Simulation summary

PET-MAD-S 1.6 (machine-learned potential) gives MgCdHgSe$_{3}$ (P3m1) (remark: without LO-TO splitting) a maximum zone-center phonon frequency (no LO-TO splitting) of 295 cm⁻¹.

r²SCAN gives Cs2LiTe3 (Cmcm) (remark: doubtful: it includes the strain energy of another functional's geometry) a ΔE$_{f}$ of -0.91 eV/atom.

GGA-PBEsol gives tetragonal VIr ((001) biaxial strain, ε = -0.75%) an electronic DOS in a window of about ±0.2 eV centered on the Fermi energy of 1.069 states/eV per atom, a mean Fermi speed of 4.634 10⁵ m/s, a strain energy of 1.947 meV/atom and an average of the two in-plane principal stresses (tension taken as positive) of -2.396 GPa.

PET-OMAD-S (machine-learned potential) predicts that ordered Ge$_{0.5}$SiSn$_{0.5}$C (P3m1) has a ΔE$_{f}$ of 0.36 eV/atom.

GGA-PBE gives NaFeAs (P4/nmm) (+1% uniaxial deformation along [001]) (remark: doubtful) a lowest q = 0 optical phonon frequency ν$_{opt}$ (minus sign if imaginary) of 138.3 cm⁻¹.

PET-OMAD-S (machine-learned potential) gives cubic BaSnO3 (Pm-3m) a cell volume per atom of 14.0 Å³/atom. In the lab, BaSnO3 (Pm-3m) shows a volume of 13.87 Å³/atom (diffraction).

Tersoff (force field) predicts that ordered Si$_{0.5}$Ge$_{0.5}$ (P$\bar{6}$m2) ((10$\bar{1}$0) biaxial strain, ε = +2.4%) has a lowest q = 0 optical phonon frequency ν$_{opt}$ (minus sign if imaginary) of 83.81 cm⁻¹.

PBE+U gives Mg$_{2}$EuPd$_{9}$ (R$\bar{3}$m) a largest local magnetic moment (spin contribution) of 6.700 μB.

HSE06@PBE predicts that ordered MgSn$_{0.5}$Ge$_{0.5}$O$_{3}$ (R3) ([1$\bar{1}$00]–[0001] shear strain: +4.5%) has a calculated E$_{gap}$ of 5.16 eV.

LDA predicts that ordered Ga$_{0.5}$In$_{0.5}$N (R$\bar{3}$m) has a calculated E$_{g}$^dir of 0.478 eV. Experimentally, Ga0.5In0.5N (alloy, wurtzite, P63mc) has a band gap of 1.75 eV (film, 295 K, optical absorption).

GGA-PBEsol predicts that Ba$_{2}$TiOF$_{6}$ (Cc) has a cell volume per atom of 15.2 Å³/atom. Measurements on it find a volume of 15.49 Å³/atom (diffraction).

GGA-PBEsol gives PbRhPAs (P3m1) a ΔE$_{f}$ of 0.00 eV/atom.